Simulation summary

Li3 O5 Tc1 (space group P-1) by r2SCAN+rVV10 => volume per atom 9.3 Å^3/atom
Cl16 Na3 Tb3 Th1 (space group C2) by DFT (r2SCAN) => volume per atom 24.8 Å^3/atom
Cu4 Si2 U1 (space group Cmmm) by DFT (r2SCAN) => volume per atom 14.6 Å^3/atom
Cd1 Ir2 Se4 (space group Fd-3m) by DFT (r2SCAN) => volume per atom 22.0 Å^3/atom
Al2 Ge2 La1 (space group P-3m1) by DFT (r2SCAN) => volume per atom 22.5 Å^3/atom [experiment: volume = 22.43 Å³/atom (diffraction)]
Ca1 Ge2 Ir2 (space group I4/mmm) by r2SCAN+rVV10 => volume per atom 17.7 Å^3/atom
copper dichromate (space group C2/c) by r2SCAN+U => volume per atom 15.6 Å^3/atom
TlBiO2 (space group I-4) by r2SCAN+rVV10 => volume per atom 22.9 Å^3/atom
As4 Au1 (space group P2<sub>1</sub>/c) by DFT (r2SCAN) => volume per atom 22.6 Å^3/atom
K4AgBr5 (space group R-3m) by r2SCAN+rVV10 => volume per atom 32.1 Å^3/atom
Ba1 C6 (space group P6<sub>3</sub>/mmc) by r2SCAN+rVV10 => volume per atom 12.1 Å^3/atom
SrGaC3 (space group P6/mmm) by DFT (r2SCAN) => volume per atom 15.2 Å^3/atom